Calculated properties

According to r2SCAN+rVV10, a 2D slab of monoclinic S₅SeTh₂ (Pm, monoclinic) (1 layer) has a calculated direct band gap of 2.460 eV. According to PBEsol, a (010)-oriented surface of monoclinic GaIn₃N₄ (Cm, monoclinic) (3.4 Å film) has a calculated direct band gap of 1.412 eV. At the PBE level, a (110)-oriented surface of tetragonal PbSnTe₂ (P4/mmm, tetragonal) (16.2 Å film) shows a calculated direct band gap of 0.348 eV. At the HSE06@PBE level, the (100) surface of Cd2ZnS2Se (I-4m2) (8.1 Å film) shows a calculated direct band gap of 2.394 eV. According to HSE06@PBE, a 2D slab of orthorhombic BiS₃Sb (Pnma, orthorhombic) (1 layer) has a calculated direct band gap of 2.272 eV. According to PW91, a (001)-oriented surface of orthorhombic cesium triiodide (CsI₃) (Pnma, orthorhombic) (10.5 Å film) has a calculated direct band gap of 1.818 eV. In the lab, bulk CsI3 (Pnma) shows a band gap of 1.79 eV (single crystal). According to HSE03, the (11-20) surface of Zn2STe (P3m1) (8.1 Å film) has a calculated direct band gap of 2.762 eV. According to r2SCAN, rock-salt zinc oxide has a calculated direct band gap of 2.945 eV. Experiment gives ZnO (P63mc) a band gap of 3.3 eV (298 K). At the HSE06@PBE level, monoclinic C₂GeO₄Si₃ (C2, monoclinic) shows a calculated direct band gap of 3.772 eV. At the PBE level, a (110)-oriented surface of tetragonal HgNa₂O₂ (I4/mmm, tetragonal) (7.4 Å film) shows a calculated direct band gap of 1.988 eV. According to r2SCAN+D3(BJ), a sheet of InTe (R3m) (2 layers) has a calculated direct band gap of 1.405 eV. Experiment gives InTe (P63/mmc) a band gap of 1.8 eV (film, 2 layers, scanning tunnelling spectroscopy). According to r2SCAN, a (0001)-oriented surface of hexagonal diamond (carbon) (8.3 Å film, hydrogen-capped) has a calculated direct band gap of 2.914 eV. As measured, bulk C (diamond, Fd-3m) has a smallest direct gap of 7.3 eV. At the HSE06@PBE level, a (110)-oriented surface of gallium arsenide (GaAs) (18.3 Å film) shows a calculated direct band gap of 1.196 eV. As measured, bulk GaAs (F-43m) has a band gap of 1.42 eV (300 K). According to HSE06@PBE, a (010)-oriented surface of monoclinic Al₂As₃In₃P₂ (Cm, monoclinic) (8.3 Å film) has a calculated direct band gap of 2.096 eV. According to PW91, monoclinic Ga₂N₅Sc₃ (C2/m, monoclinic) has a calculated direct band gap of 1.368 eV. At the PBEsol level, a (100)-oriented surface of tetragonal AlGa₂P₂Sb (I4̄m2, tetragonal) (8.1 Å film) shows a calculated direct band gap of 0.792 eV. According to PBEsol, a slab model of the (100) surface of protactinium diantimonide (PaSb₂) (about 9 Å thick, with P for the outermost Sb) (remark: doubtful: the gap is so narrow that the bands may be crossed or inverted) has a calculated direct band gap of 0.128 eV. According to HSE06@PBE, a (101̄0)-oriented surface of hexagonal cadmium sulfide (7.1 Å film) has a calculated direct band gap of 2.520 eV. When bulk CdS (P63mc) is measured, the band gap is 2.5 eV (298 K). At the PBE level, rhombohedral Pb₄S₃Se (R3̄m, rhombohedral) shows a calculated direct band gap of 0.472 eV. At the HSE06 level, the (11-20) surface of Ga3SbAs2 (P3m1) (8.4 Å film) shows a calculated direct band gap of 1.604 eV. According to r2SCAN, the (010) surface of In2GaAs2Sb (Imm2) (12.9 Å film) has a calculated direct band gap of 0.828 eV. At the HSE06@PBE level, orthorhombic bismuth indate (BiInO₃) (Pnma, orthorhombic) shows a calculated direct band gap of 3.606 eV. According to HSE06, a (110)-oriented surface of NaCl-type silver chloride (9.6 Å film) has a calculated direct band gap of 2.491 eV. Experimentally, bulk AgCl (Fm-3m) has a smallest direct gap of 5.1 eV (roughly, at an unstated temperature, from the absorption edge). At the GLLB-SC level, a (100)-oriented surface of tetragonal zirconia (ZrO₂) (P4₂/nmc, tetragonal) (7.2 Å film) shows a calculated direct band gap of 6.566 eV. As measured, ZrO2 (tetragonal, P42/nmc) has a smallest direct gap of 5.87 eV (film, nanostructure, 5 nm layers in Al2O3 nanolaminate, Al2O3 absorption subtracted, optical transmission and reflection).